Computed values

1. SnSi3C2Ge2 [Cm], +1% uniaxial strain along [100]: DFT (PBE) lattice parameter a 12.13 Å, length of lattice vector b 3.620 Å, c 6.350 Å, crystal density 4.489 g/cm^3, mean nearest-neighbour (NN) spacing 2.090 Å, minimum first-shell coordination distance d_min of Si 1.885 Å
2. Na [I4/mmm]: WC incompressibility 9 GPa [experiment: Na (phase not stated): bulk modulus 6.8 GPa (single crystal, 195 K, from single-crystal elastic constants)]
3. cubic CsO₄Cl, [110] axis strained uniaxially by -0.5%: r2SCAN meta-GGA total energy per atom referenced to zero strain 0.094 meV/atom, longitudinal stress in uniaxial tension (+) or compression (−) -0.084 GPa
4. In2Ga2Se3Te [P3m1], -4.5% biaxial strain in the (0001) plane, other dimensions held: PBE+D3(BJ) mean nearest-neighbour (NN) spacing 2.557 Å, minimum first-shell coordination distance d_min of Ga 2.479 Å, distance from Ga to its farthest first-shell neighbor 2.593 Å
5. InScO₃ [P3m1, no. 156], (112̄0) biaxial strain, ε = +2.4%: r2SCAN meta-GGA average electron effective mass 0.36 m_e
6. RuRh4Al5 [P4/m]: BLYP (remark: doubtful: it includes the strain energy of another functional's geometry) ΔE_f -0.97 eV/atom
7. 1T-TiSe2 [P-3m1], at 4.5 GPa: DFT-LDA volume 18.4 Å³/atom [experiment: TiSe2 (P-3m1) at ambient pressure: volume 21.80 Å³/atom (diffraction)]
8. SnGeAs₂ [I4̄2d, no. 122]: DFT (PBEsol) density of states within about 0.2 eV of the Fermi energy 0.304 states/eV per atom